Simulation summary

tetragonal LiSbSe2 (#129) by revPBE+D3(BJ) (remark: doubtful: it includes the strain energy of another functional's geometry) => formation energy -0.6 eV/atom
YCrO4 (I41/a) by DFT-PBEsol => lattice constant a 4.984 Å, lattice constant c 11.15 Å, density 4.913 g/cm³, mean distance to the nearest neighbour 1.811 Å, shortest distance between two atoms 1.708 Å [measured: a = 5, c = 11.259 Å (synchrotron powder XRD)]
rhombohedral AgBiClP (#160), two-dimensional structure, 1 layer by PBEsol+D3 (remark: doubtful) => work function 3.7 eV
antifluorite Rb2S (Fm-3m), neutral Rb vacancy, 24-atom cell by AM05 => calculated widest gap near the Fermi level 2.278 eV, calculated gap between filled and empty levels 0.000 eV
monoclinic Al2B3P5 (#8) by DFT-PBEsol => mean distance from P to its nearest neighbour 1.994 Å
ε-InSe (P-6m2), Bi substituting for Se (site 1 of 2), 6.25% Bi by DFT (LDA) (remark: doubtful) => net spin moment of the cell 0.333 μB, largest spin moment on one atom 0.044 μB
monoclinic COSSi2 (#9) by LAK (remark: doubtful: it includes the strain energy of another functional's geometry) => formation energy -1.0 eV/atom
wurtzite gallium monophosphide(10-10) surface, 13.5 Å film by revPBE (remark: doubtful: it includes the strain energy of another functional's geometry) => surface energy 0.6 J/m2 [measured: GaP (F-43m): surface energy = 2 J/m² (single crystal, (111) face, indentation bend fracture)]
orthorhombic nickel monosilicide(001) surface (#62), 11.2 Å film by vdW-DF-C09 => work function 4.4 eV [measured: NiSi (Pnma): work function = 4.84 eV]
orthorhombic diantimony triselenide (#62), two-dimensional structure, 2 layers by r2SCAN0 => ionization potential 5.7 eV [measured: Sb2Se3 (orthorhombic, Pbnm setting, Pnma): ionisation energy = 5.13 eV ((100) face, XPS valence band edge and secondary electron cut-off)]
cubic zirconium trialuminide by DFT-PBEsol => density 4.231 g/cm³, mean distance to the nearest neighbour 2.880 Å, lattice constant a 4.073 Å, mean distance from Zr to its 12 nearest neighbours 2.880 Å, mean distance from Al to its 12 nearest neighbours 2.880 Å [measured: a = 4.05 Å (L12 (Cu3Au type), metastable phase); ZrAl3 (tetragonal, I4/mmm): density = 4.1 g/cm³]
trigonal mercury(II) sulfide (#154), bismuth on the sulfur site (Bi_S), 1 in 12 by DFT-r2SCAN (remark: doubtful: it includes the strain energy of another functional's geometry) => substitution energy 1.5 eV
rhombohedral CNTi2(11-20) surface (#166), 9.1 Å film by DFT-PBE => density of states within about 0.2 eV of the Fermi level 0.470 states/eV per atom
trigonal zinc silicon nitride (#156) by PET-MAD-S 1.6 (machine-learned potential) => bulk modulus 184 GPa
rhombohedral ordered LiTa0.5Nb0.5O3 (#146), neutral lithium vacancy (V_Li) (site 1 of 2), 40-atom cell by DFT-PBEsol => mean outward shift of the defect site's first shell of neighbours 0.084 Å, largest shift of a host atom 0.143 Å
monoclinic AgAu5In2O4 (#6) by SevenNet-0 (machine-learned potential) => volume 18 Å³/atom